double perovskite Ba2MgWO6 (Fm-3m) by r2SCANh => unit-cell parameter a 8.095 angstrom [observed: a = 8.108 Å (diffraction)]
Ba2B10O17 (P-1) by DFT-HSE06 (remark: it relaxed far from the starting structure) => unit-cell parameter a 6.745 angstrom, b-axis lattice constant 10.051 angstrom, unit-cell parameter c 10.190 angstrom, unit cell angle ∠(b, c) 75.29 degrees, β 82.51 degrees, angle between the a and b axes 72.30 degrees